Computed values

With DFT (LDA), we obtain for CdSn2O2Br2 [C2/m] a volume per atom of 21.3 A^3/atom.

With hybrid DFT (HSE06), we obtain for Ti₂SiAs₃ [P4̄m2, No. 115] a density of states N(E) averaged over approximately E_F ± 0.4 eV of 0.262 states/eV per atom.

Calculations on the (110) surface of BaZn [Pm-3m] (16.9 Å film) with vdW-DF-cx (remark: doubtful: it includes the strain energy of another functional's geometry) yield a surface formation energy of 0.84 J m⁻².

With MACE-MPA-0 (machine-learned potential), we obtain for K2IBr3 [C2/m] a v_t (polycrystal) of 0.810 km/s and a Debye temperature from elastic constants of 76.52 K.

Calculations on S substituting for N in Ga4NP2As [Pm] (1 in 4) with DFT (PBEsol) yield a substitution energy of -0.98 eV.

With hybrid DFT (HSE06), we obtain for Cd_Si in CdI2-type SiS₂ (1 in 9) (remark: doubtful: it includes the strain energy of another functional's geometry) a substitution energy of 3.45 eV.

Calculations on a (001)-oriented film of Mg₂Zr₂Zn (about 10 Å thick (on the ordered crystal's own axes), with Hg for the outermost Mg) with DFT (PBEsol) yield a work function φ of 4.05 eV.

With DFT (PBEsol), we obtain for NaAgBi2W4O16 [Cm] a formation energy referenced to the C2/m phases of AgBiW₂O₈ and NaBiW₂O₈ of 0.890 meV atom⁻¹.

With MS-PBEl, we obtain for Sn substituting for Al (11-fold site) in δ-Al3Ni2 [P-3m1] (1 in 18) a density of states N(E) averaged over approximately E_F ± 0.4 eV of 0.268 states/eV per atom.

Calculations on Fe_Rh in Rh₂CuGe [Fm3̄m, No. 225] (1 in 16) with DFT (PBEsol) yield a spin polarisation of the electronic states near the Fermi level of -22.92 %, a M_tot per cell of 2.324 Bohr magnetons and a highest spin magnetic moment among all atomic sites of 2.078 Bohr magnetons.

With hybrid DFT (HSE06), we obtain for Ti2Ru3Ni2Al3 [C2/m] a density of states N(E) averaged over approximately E_F ± 0.2 eV of 0.405 states/eV per atom.

Calculations on Sr_Y in CaYIn₆ [P4/mmm, No. 123] (1 in 4) with HISS yield a density of states N(E) averaged over approximately E_F ± 0.4 eV of 0.392 states/eV per atom.

With DFT (r2SCAN), we obtain for a (101̄0)-oriented surface of Hf₂TlC MAX phase (11.5 Å film) a density of states N(E) averaged over approximately E_F ± 0.2 eV of 0.469 states/eV per atom.

Calculations on Va_W⁰ (next to 6 Se) in TaW₃Se₆Te₂ [P6̄m2, No. 187] (36-atom cell, from the pure elements) with r2SCAN+rVV10 yield an E_form of 4.81 eV.

Calculations on KLaTi2O6 [C2/m] with DD-r2SCANH yield a computed largest energy gap near the Fermi level of 6.551 eV and a computed electronic gap between occupied and empty levels of 6.551 eV.

Calculations on Oᵢ⁰ in BaRhBiO₆ [P312, No. 149] (27-atom cell) with r2SCAN+D3(BJ) yield a M_tot per cell of 6 Bohr magnetons and a highest spin magnetic moment among all atomic sites of 0.961 Bohr magnetons.

Calculations on a (100)-oriented surface of CaMgSb [I4/mmm, No. 139] (4.4 Å film) with DFT (LDA) yield an IP of 3.01 eV.

Calculations on In_Mg (site 2 of 2) in SrMg₂Pt [R3m, No. 160] (6.25% In) with DFT (r2SCAN) yield a unit-cell edge length a of 4.644 Å, a c of 16.93 Å, a ⟨d⟩ from the doped site to its 6 NNs of 2.867 Å and a per-atom volume change ΔV/V_0 of 0.056 %.

With rVV10, we obtain for Va_Ga⁰ (site 1 of 3) in In₃Ga₃Se₅Te [P3m1, No. 156] (48-atom cell) a computed electronic gap between occupied and empty levels of 0.000 eV.

Calculations on the (11-20) surface of MgZn2O3 [P-3m1] (9.0 Å film) with r2SCAN+D3(BJ) yield an IP of 5.07 eV.

With hybrid DFT (HSE06), we obtain for a (010)-oriented surface of Co₂Hf₃Ge₄ [C2/m, No. 12] (7.9 Å film) a magnetic moment of 0.32 μB per atom.

With r2SCAN+D4, we obtain for a (010)-oriented surface of RbAgHgSe₂ [C2/m, No. 12] (8.8 Å film) (remark: doubtful: it includes the strain energy of another functional's geometry) a surface formation energy of 0.26 J m⁻².

Calculations on a (112̄0)-oriented surface of BaCdOPo [P6₃mc, No. 186] (6.7 Å film) with r2SCAN+D4 (remark: doubtful: it includes the strain energy of another functional's geometry) yield a surface formation energy of 0.43 J m⁻².

With DFT (PBEsol), we obtain for a (001)-oriented film of YAl (about 11 Å thick, with In for the outermost Al) a work function φ of 3.65 eV.

Calculations on ordered CoGa₀.₂Al₀.₈ [P4/mmm, No. 123] with PET-OMat-S (machine-learned potential) yield a formation energy per atom of -0.54 eV/atom.

With DFT (LDA), we obtain for Va_Se⁰ (site 1 of 2) in Hg₇Se₂Te₅ [Cm, No. 8] (42-atom cell, from the pure elements) (remark: doubtful: it includes the strain energy of another functional's geometry) an E_form of 2.97 eV.

With r2SCAN+D3(BJ), we obtain for InAl₄GaSe₅S [Cm, No. 8] a formation energy per atom of -0.80 eV/atom.

Calculations on TlMnAsI₆ [P312, No. 149] with PBEsol+DMFT yield a largest screened d-shell local moment in the paramagnetic phase of 4.861 Bohr magnetons and a largest instantaneous d-shell magnetic moment of 4.875 Bohr magnetons.

Calculations on Ta substituting for Bi in skippenite (Bi2Se2Te) [R-3m] (1 in 14) with r2SCAN+rVV10 yield a computed largest energy gap near the Fermi level of 1.226 eV and a computed electronic gap between occupied and empty levels of 0.000 eV. Experiment gives undoped Bi2Se2Te (alloy, R-3m) a band gap of 0.25 eV (ARPES at 10-80 K).

With AM05, we obtain for Nb_Ta⁰ (site 2 of 2) in V₂NbTa₂C₅ [R3m, No. 160] (40-atom cell) a density of states N(E) averaged over approximately E_F ± 0.4 eV of 0.453 states/eV per atom.

With HSE12s, we obtain for a (0001)-oriented surface of Au₂AgZn₄ [R3̄m, No. 166] (20.7 Å film) a computed E_g of 0.00 eV.

Calculations on CsTl₂NbTe₃Se [Cm, No. 8] with hybrid DFT (HSE06) yield a formation energy referenced to the I4̄2m phases of CsTl₂NbTe₄ and CsTl₂NbSe₄ of -2.327 meV atom⁻¹.